First-principles data

1. monoclinic ErTmAu2 (space group P21/m): DFT (r2SCAN) (remark: 4f levels left out) calculated band gap E_g 0.00 eV
2. perovskite GdTiO3: hybrid DFT (HSE06) calculated band gap E_g 2.00 eV
3. CsSc3Ir11Sb2 (space group P4/mmm): DFT (r2SCAN) calculated band gap E_g 0.00 eV
4. Cs2GeSe3 (space group C2/m): hybrid DFT (HSE06) calculated band gap E_g 2.66 eV
5. trirutile-type magnesium bismuthate: hybrid DFT (HSE06) calculated band gap E_g 1.04 eV [lab value: optical gap = 1.8 eV (diffuse reflectance)]
6. tetragonal Na2CdO2 (space group I4/mmm): DFT (r2SCAN) calculated band gap E_g 1.73 eV
7. Na2Zn11S12 (space group P-3m1): hybrid DFT (HSE06) calculated band gap E_g 3.17 eV
8. orthorhombic KAlTe2 (space group Fdd2): hybrid DFT (HSE06) calculated band gap E_g 3.04 eV
9. orthorhombic Lu2SCl4 (space group Pnna): DFT (r2SCAN) calculated band gap E_g 4.31 eV
10. rhombohedral Li6AcSb3 (space group R-3m): G0W0 with spin-orbit coupling calculated band gap E_g 0.81 eV
11. tetragonal Rh4CuIn5 (space group P4/m): hybrid DFT (HSE06) calculated band gap E_g 0.00 eV
12. trigonal Ti10Hg2PbB16 (space group P3m1): DFT (r2SCAN) calculated band gap E_g 0.00 eV
13. cubic Zn2O(SeO3) (space group P213): hybrid DFT (HSE06) calculated band gap E_g 4.86 eV
14. calcium ferrite-type strontium indate: hybrid DFT (HSE06) calculated band gap E_g 3.46 eV [lab value: band gap = 3.67 eV (orthorhombic, powder, diffuse reflectance)]
15. trigonal YSiTe3 (space group P-31m): DD-r²SCANH with spin-orbit coupling calculated band gap E_g 1.07 eV
16. AgAlI3Br (space group Pnma): hybrid DFT (HSE06) calculated band gap E_g 3.82 eV